Simulation summary

Q: What does LDA give for YScPt2Ga10 in Pmmm?
A: The cell volume per atom is 17.1 Å3/atom.

Q: What does PBE give for 3C-SiC in F-43m (+3% uniaxial strain along [110])?
A: The cell volume per atom is 10.7 Å3/atom.
Experiment gives unstrained SiC (F-43m) a volume of 10.35 Å³/atom (diffraction).